Simulation summary

When K2SO4 [Pnma] is calculated with r2SCAN+rVV10, the volume is 15 Å³/atom. As measured, it has a volume of 15.22 Å³/atom (100 K, diffraction).
When H$_{7}$NSi [Cm] is calculated with r2SCAN+rVV10, the calculated bandgap energy is 5.1 eV.